Task: estimate the DFT (r2SCAN) result for Sr2CoAl2O7 (P-421m).
Answer: formation enthalpy -2.70 eV atom⁻¹

Q: What does r2SCAN+rVV10 give for InKTe2 (I4/mcm, no. 140)?
A: The formation enthalpy is -0.88 eV atom⁻¹.

Q: What does DFT-PBE give for GaVCo2 (Fm-3m, no. 225)?
A: The formation enthalpy is -0.30 eV atom⁻¹.
Experiment gives it a formation enthalpy of -113.6 kJ/mol (powder, 298 K, high-temperature direct synthesis calorimetry).

Task: estimate the r2SCAN+rVV10 result for Ag3Tl2KS3 (P2_1/m, no. 11).
Answer: formation enthalpy -0.42 eV atom⁻¹

Q: What does r2SCAN+D4 give for PBrCl4 (P-43m, no. 215)?
A: The formation enthalpy is -0.70 eV atom⁻¹.

Q: What does DFT (r2SCAN) give for Sr2NbMoO6 (P-1)?
A: The formation enthalpy is -2.92 eV atom⁻¹.

Task: estimate the r2SCAN+U result for Mn3GeO5 (P-31m, no. 162).
Answer: formation enthalpy -1.82 eV atom⁻¹

Task: estimate the HSEsol result for LiSbSe2 (P-3m1, no. 164).
Answer: formation enthalpy -0.66 eV atom⁻¹